Calculated properties

B23C18N23 in P-6m2 by DFT (r2SCAN) => volume per atom 9.3 Å3/atom
CsSi9P3 in Pmmn by r2SCAN+rVV10 => mean surface energy of the equilibrium morphology 0.68 J m-2, surface area fraction of the dominant form on the equilibrium crystal shape 60 %, ECS flatness 2.88, elongation of the equilibrium crystal habit 1.02, Wulff shape sphericity Ψ 0.75, nanoparticle formation energy (size 5 nm) -0.043 eV per atom
Mg5Ag4Ga2 in Pbam, (310) surface by DFT (r2SCAN) => surface energy 0.86 J m-2
D019 WCo3 (20-21) in P63/mmc by DFT (r2SCAN) => work function Φ 4.91 eV
Ni27Bi15S16 in Pm by DFT (r2SCAN) => magnetic moment per atom 0.00 μ_B/atom
magnesium sulfide in P63/mmc by DFT (r2SCAN) => volume per atom 17.6 Å3/atom; vs measured: MgS (Fm-3m): volume 17.61 Å³/atom (diffraction)
Cs2Mg2PtTiSb2O12 in P312 by DFT (r2SCAN) => B_0 57 GPa
La4Cu2Te3 (112) in C2/m by DFT-PBEsol => surface energy 0.67 J m-2
NdNiIn in P-62m by DFT (r2SCAN) (remark: 4f moments left out) => magnetic moment per atom 0.00 μ_B/atom; vs measured: saturation moment per atom 0.533 μB (Fe2P type, printed per rare-earth atom)
HgCd3Ge2S8 in P-4 by HSE06+D3 => volume per atom 24.1 Å3/atom
Mn2TiO5 in Cmc21 by hybrid DFT (HSE06) => theoretical electronic band gap 2.22 eV
ZrSnO3 in P21/c by DFT (r2SCAN) => theoretical electronic band gap 2.58 eV
Mg2TeSe in P-4m2 by r2SCAN+rVV10 => theoretical electronic band gap 2.50 eV
Mg4PoSe3 in R-3m by DFT (r2SCAN) => B_0 59 GPa
Ru6PdPt6Au8 in C2/m by DFT (r2SCAN) => formation energy from the elements 0.01 eV per atom
SrCa3CdO5 in Immm by DFT (r2SCAN) => formation energy from the elements -2.69 eV per atom
BaCu3Ni4(P2O7)4 in P2 by r2SCAN+U => magnetic moment per atom 0.00 μ_B/atom
Zr8OsW15O64 in R3 by DFT (r2SCAN) => theoretical density 5.00 g/cm3, signed distance to the hull of all other phases (positive above) 61 meV per atom, cohesive energy (E_coh) 6.62 eV per atom
Cs4Ta2Ni3Zn2As7 in P1 by r2SCAN+rVV10 => volume per atom 25.3 Å3/atom
Nb7MoN12 in Pm, neutral N vacancy, N-rich by DFT (r2SCAN) => formation energy E_f 0.76 eV
lanthanum in Fm-3m by r2SCAN+rVV10 => magnetic moment per atom 0.01 μ_B/atom
zinc aluminate spinel by HSEsol => magnetic moment per atom 0.00 μ_B/atom
lanthanum(III) selenide in R-3c by hybrid DFT (HSE06) => magnetic moment per atom 0.00 μ_B/atom
WMoO6 in R3 by DFT (r2SCAN) => formation energy from the elements -2.17 eV per atom